## chalcopyrite CuGaTe2 (space group I-42d), temperature: 300
Boltzmann equation in r²SCAN results
average lattice thermal conductivity at room temperature (r2SCAN): 11.8 W/(m·K)
smallest eigenvalue of the κ_L tensor at room temperature (r2SCAN-BTE): 11.74 W/(m·K)
ratio of maximum to minimum directional lattice thermal conductivity at room temperature from the Boltzmann transport equation with the r2SCAN functional: 1.00
average phonon linewidth-to-frequency ratio at room temperature from the Boltzmann transport equation with r2SCAN: 1.01 %
off-diagonal fraction κ_OD/κ_L at room temperature (BTE, r2SCAN): 1.30 %
measured: thermal conductivity = 8 W/(m K) (polycrystal, 295 K, laser flash with Dulong-Petit heat capacity)

## MgMnTe2 (space group I-42d), temperature: 300
Boltzmann equation in r²SCAN results
remark: without scattering by spins
average lattice thermal conductivity at room temperature (r2SCAN): 12.3 W/(m·K)
smallest eigenvalue of the κ_L tensor at room temperature (r2SCAN-BTE): 12.05 W/(m·K)
ratio of maximum to minimum directional lattice thermal conductivity at room temperature from the Boltzmann transport equation with the r2SCAN functional: 1.03

## Mg2HgS3 (magnesium mercury sulfide) (space group Cmc2_1, No. 36), temperature: 300
Boltzmann equation in r²SCAN results
average lattice thermal conductivity at room temperature (r2SCAN): 2.3 W/(m·K)
smallest eigenvalue of the κ_L tensor at room temperature (r2SCAN-BTE): 1.82 W/(m·K)
ratio of maximum to minimum directional lattice thermal conductivity at room temperature from the Boltzmann transport equation with the r2SCAN functional: 1.70
average phonon linewidth-to-frequency ratio at room temperature from the Boltzmann transport equation with r2SCAN: 2.40 %
off-diagonal fraction κ_OD/κ_L at room temperature (BTE, r2SCAN): 8.00 %

## B2O6Sr3 (space group Pnnm, No. 58), temperature: 300
Boltzmann equation in r²SCAN results
average lattice thermal conductivity at room temperature (r2SCAN): 3.07 W/(m·K)
smallest eigenvalue of the κ_L tensor at room temperature (r2SCAN-BTE): 2.95 W/(m·K)
ratio of maximum to minimum directional lattice thermal conductivity at room temperature from the Boltzmann transport equation with the r2SCAN functional: 1.07
average phonon linewidth-to-frequency ratio at room temperature from the Boltzmann transport equation with r2SCAN: 2.50 %
off-diagonal fraction κ_OD/κ_L at room temperature (BTE, r2SCAN): 8.00 %

## TlNbO4 (thallium niobium oxide) (space group C2/c, No. 15), temperature: 300
Boltzmann equation in r²SCAN results
average lattice thermal conductivity at room temperature (r2SCAN): 2.33 W/(m·K)
smallest eigenvalue of the κ_L tensor at room temperature (r2SCAN-BTE): 1.27 W/(m·K)
ratio of maximum to minimum directional lattice thermal conductivity at room temperature from the Boltzmann transport equation with the r2SCAN functional: 2.38
average phonon linewidth-to-frequency ratio at room temperature from the Boltzmann transport equation with r2SCAN: 5.18 %
off-diagonal fraction κ_OD/κ_L at room temperature (BTE, r2SCAN): 22.10 %

## AsCuGeTe (space group Pmn2_1, No. 31), temperature: 300
Boltzmann equation in r²SCAN results
remark: without scattering by electrons; metallic, and in good metals electrons carry most of the heat; the lattice part leaves out scattering by electrons, so may be too high
average lattice thermal conductivity at room temperature (r2SCAN): 10.1 W/(m·K)
smallest eigenvalue of the κ_L tensor at room temperature (r2SCAN-BTE): 9.11 W/(m·K)
ratio of maximum to minimum directional lattice thermal conductivity at room temperature from the Boltzmann transport equation with the r2SCAN functional: 1.19

## Mg2HgTe3 (magnesium mercury telluride) (space group Imm2, No. 44), temperature: 300
Boltzmann equation in r²SCAN results
average lattice thermal conductivity at room temperature (r2SCAN): 1.91 W/(m·K)
smallest eigenvalue of the κ_L tensor at room temperature (r2SCAN-BTE): 1.66 W/(m·K)
ratio of maximum to minimum directional lattice thermal conductivity at room temperature from the Boltzmann transport equation with the r2SCAN functional: 1.38
average phonon linewidth-to-frequency ratio at room temperature from the Boltzmann transport equation with r2SCAN: 2.61 %
off-diagonal fraction κ_OD/κ_L at room temperature (BTE, r2SCAN): 3.35 %

## Cd3BeS4 (cadmium beryllium sulfide) (space group Pmn2_1, No. 31), temperature: 300
Boltzmann equation in r²SCAN results
average lattice thermal conductivity at room temperature (r2SCAN): 5.6 W/(m·K)
smallest eigenvalue of the κ_L tensor at room temperature (r2SCAN-BTE): 5.30 W/(m·K)
ratio of maximum to minimum directional lattice thermal conductivity at room temperature from the Boltzmann transport equation with the r2SCAN functional: 1.10
average phonon linewidth-to-frequency ratio at room temperature from the Boltzmann transport equation with r2SCAN: 1.23 %
off-diagonal fraction κ_OD/κ_L at room temperature (BTE, r2SCAN): 1.86 %

## Cl3I3La2 (space group Cm, No. 8), temperature: 300
Boltzmann equation in r²SCAN+rVV10 results
remark: relaxed again to an a axis 12% shorter than its try's
average lattice thermal conductivity at room temperature (r2SCAN): 0.76 W/(m·K)
smallest eigenvalue of the κ_L tensor at room temperature (r2SCAN-BTE): 0.43 W/(m·K)
ratio of maximum to minimum directional lattice thermal conductivity at room temperature from the Boltzmann transport equation with the r2SCAN functional: 2.95
average phonon linewidth-to-frequency ratio at room temperature from the Boltzmann transport equation with r2SCAN: 4.10 %
off-diagonal fraction κ_OD/κ_L at room temperature (BTE, r2SCAN): 16.00 %

## Y2MnFeO6 (space group P21/c), temperature: 300
Boltzmann equation in r²SCAN results
remark: without scattering by spins
average lattice thermal conductivity at room temperature (r2SCAN): 5.43 W/(m·K)
smallest eigenvalue of the κ_L tensor at room temperature (r2SCAN-BTE): 4.94 W/(m·K)
ratio of maximum to minimum directional lattice thermal conductivity at room temperature from the Boltzmann transport equation with the r2SCAN functional: 1.16

## Cd2SSe (space group R3m, No. 160), temperature: 300
Boltzmann equation in r²SCAN results
average lattice thermal conductivity at room temperature (r2SCAN): 7.66 W/(m·K)
smallest eigenvalue of the κ_L tensor at room temperature (r2SCAN-BTE): 7.64 W/(m·K)
ratio of maximum to minimum directional lattice thermal conductivity at room temperature from the Boltzmann transport equation with the r2SCAN functional: 1.00
average phonon linewidth-to-frequency ratio at room temperature from the Boltzmann transport equation with r2SCAN: 2.05 %
off-diagonal fraction κ_OD/κ_L at room temperature (BTE, r2SCAN): 1.01 %

## Cu3PSe4 (space group I-42m), temperature: 300
Boltzmann equation in r²SCAN results
average lattice thermal conductivity at room temperature (r2SCAN): 3.34 W/(m·K)
smallest eigenvalue of the κ_L tensor at room temperature (r2SCAN-BTE): 3.22 W/(m·K)
ratio of maximum to minimum directional lattice thermal conductivity at room temperature from the Boltzmann transport equation with the r2SCAN functional: 1.06
average phonon linewidth-to-frequency ratio at room temperature from the Boltzmann transport equation with r2SCAN: 3.86 %
off-diagonal fraction κ_OD/κ_L at room temperature (BTE, r2SCAN): 3.65 %

## MgHgTe2 (space group I-42d), temperature: 300
Boltzmann equation in r²SCAN results
average lattice thermal conductivity at room temperature (r2SCAN): 0.80 W/(m·K)
smallest eigenvalue of the κ_L tensor at room temperature (r2SCAN-BTE): 0.79 W/(m·K)
ratio of maximum to minimum directional lattice thermal conductivity at room temperature from the Boltzmann transport equation with the r2SCAN functional: 1.03
average phonon linewidth-to-frequency ratio at room temperature from the Boltzmann transport equation with r2SCAN: 4.38 %
off-diagonal fraction κ_OD/κ_L at room temperature (BTE, r2SCAN): 9.73 %

## chalcopyrite CuGaS2, temperature: 300
Boltzmann equation in r²SCAN results
average lattice thermal conductivity at room temperature (r2SCAN): 11.02 W/(m·K)
smallest eigenvalue of the κ_L tensor at room temperature (r2SCAN-BTE): 10.52 W/(m·K)
ratio of maximum to minimum directional lattice thermal conductivity at room temperature from the Boltzmann transport equation with the r2SCAN functional: 1.14
average phonon linewidth-to-frequency ratio at room temperature from the Boltzmann transport equation with r2SCAN: 2.78 %
off-diagonal fraction κ_OD/κ_L at room temperature (BTE, r2SCAN): 1.53 %
measured: thermal conductivity = 9.3 W/(m K) (295 K)

## FeIrO4 (iron iridium oxide) (space group P2/c, No. 13), temperature: 300
Boltzmann equation in r²SCAN results
remark: without scattering by electrons or spins; metallic, and in good metals electrons carry most of the heat; the lattice part leaves out scattering by electrons, so may be too high
average lattice thermal conductivity at room temperature (r2SCAN): 13.28 W/(m·K)
smallest eigenvalue of the κ_L tensor at room temperature (r2SCAN-BTE): 11.35 W/(m·K)
ratio of maximum to minimum directional lattice thermal conductivity at room temperature from the Boltzmann transport equation with the r2SCAN functional: 1.50

## MgAl10O16 (magnesium aluminum oxide) (space group Cm, No. 8), temperature: 300
Boltzmann equation in r²SCAN results
average lattice thermal conductivity at room temperature (r2SCAN): 22.93 W/(m·K)
smallest eigenvalue of the κ_L tensor at room temperature (r2SCAN-BTE): 18.82 W/(m·K)
ratio of maximum to minimum directional lattice thermal conductivity at room temperature from the Boltzmann transport equation with the r2SCAN functional: 1.33
average phonon linewidth-to-frequency ratio at room temperature from the Boltzmann transport equation with r2SCAN: 0.83 %
off-diagonal fraction κ_OD/κ_L at room temperature (BTE, r2SCAN): 3.33 %

## BaAl4O7 (barium aluminum oxide) (space group C2/c, No. 15), temperature: 300
Boltzmann equation in r²SCAN results
average lattice thermal conductivity at room temperature (r2SCAN): 6.97 W/(m·K)
average phonon linewidth-to-frequency ratio at room temperature from the Boltzmann transport equation with r2SCAN: 1.24 %
off-diagonal fraction κ_OD/κ_L at room temperature (BTE, r2SCAN): 7.98 %

## Al2S2Te (space group Cc, No. 9), temperature: 300
Boltzmann equation in r²SCAN results
average lattice thermal conductivity at room temperature (r2SCAN): 3.65 W/(m·K)
smallest eigenvalue of the κ_L tensor at room temperature (r2SCAN-BTE): 2.86 W/(m·K)
ratio of maximum to minimum directional lattice thermal conductivity at room temperature from the Boltzmann transport equation with the r2SCAN functional: 1.79
average phonon linewidth-to-frequency ratio at room temperature from the Boltzmann transport equation with r2SCAN: 1.06 %
off-diagonal fraction κ_OD/κ_L at room temperature (BTE, r2SCAN): 2.81 %

## CdZn3Se4 (cadmium zinc selenide) (space group I-42m, No. 121), temperature: 300
Boltzmann equation in r²SCAN results
average lattice thermal conductivity at room temperature (r2SCAN): 8.2 W/(m·K)
smallest eigenvalue of the κ_L tensor at room temperature (r2SCAN-BTE): 7.94 W/(m·K)
ratio of maximum to minimum directional lattice thermal conductivity at room temperature from the Boltzmann transport equation with the r2SCAN functional: 1.05
average phonon linewidth-to-frequency ratio at room temperature from the Boltzmann transport equation with r2SCAN: 1.31 %
off-diagonal fraction κ_OD/κ_L at room temperature (BTE, r2SCAN): 1.67 %

## GaAl2N3 (gallium aluminum nitride) (space group Cmc2_1, No. 36), temperature: 300
Boltzmann equation in r²SCAN results
average lattice thermal conductivity at room temperature (r2SCAN): 109.8 W/(m·K)
smallest eigenvalue of the κ_L tensor at room temperature (r2SCAN-BTE): 106.16 W/(m·K)
ratio of maximum to minimum directional lattice thermal conductivity at room temperature from the Boltzmann transport equation with the r2SCAN functional: 1.07
average phonon linewidth-to-frequency ratio at room temperature from the Boltzmann transport equation with r2SCAN: 0.28 %
off-diagonal fraction κ_OD/κ_L at room temperature (BTE, r2SCAN): 0.18 %

## zinc-blende ZnSe (space group F-43m), temperature: 300
Boltzmann equation in r²SCAN results
average lattice thermal conductivity at room temperature (r2SCAN): 19.7 W/(m·K)
smallest eigenvalue of the κ_L tensor at room temperature (r2SCAN-BTE): 19.66 W/(m·K)
ratio of maximum to minimum directional lattice thermal conductivity at room temperature from the Boltzmann transport equation with the r2SCAN functional: 1.00
average phonon linewidth-to-frequency ratio at room temperature from the Boltzmann transport equation with r2SCAN: 0.96 %
off-diagonal fraction κ_OD/κ_L at room temperature (BTE, r2SCAN): 0.89 %
measured: thermal conductivity = 18 W/(m K) (cubic, single crystal)

## ZrGeO4 (space group I41/a), temperature: 300
Boltzmann equation in r²SCAN results
average lattice thermal conductivity at room temperature (r2SCAN): 13.12 W/(m·K)
smallest eigenvalue of the κ_L tensor at room temperature (r2SCAN-BTE): 9.42 W/(m·K)
ratio of maximum to minimum directional lattice thermal conductivity at room temperature from the Boltzmann transport equation with the r2SCAN functional: 1.59
average phonon linewidth-to-frequency ratio at room temperature from the Boltzmann transport equation with r2SCAN: 1.11 %
off-diagonal fraction κ_OD/κ_L at room temperature (BTE, r2SCAN): 2.98 %

## Sn5Te6 (tin telluride) (space group C2/m, No. 12), temperature: 300
Boltzmann equation in r²SCAN results
remark: without scattering by electrons; metallic, and in good metals electrons carry most of the heat; the lattice part leaves out scattering by electrons, so may be too high
average lattice thermal conductivity at room temperature (r2SCAN): 1.11 W/(m·K)
smallest eigenvalue of the κ_L tensor at room temperature (r2SCAN-BTE): 0.93 W/(m·K)
ratio of maximum to minimum directional lattice thermal conductivity at room temperature from the Boltzmann transport equation with the r2SCAN functional: 1.49

## Y3GaS2 (yttrium gallium sulfide) (space group C2/m, No. 12), temperature: 300
Boltzmann equation in r²SCAN results
remark: without scattering by electrons; metallic, and in good metals electrons carry most of the heat; the lattice part leaves out scattering by electrons, so may be too high
average lattice thermal conductivity at room temperature (r2SCAN): 7.9 W/(m·K)
smallest eigenvalue of the κ_L tensor at room temperature (r2SCAN-BTE): 6.81 W/(m·K)
ratio of maximum to minimum directional lattice thermal conductivity at room temperature from the Boltzmann transport equation with the r2SCAN functional: 1.31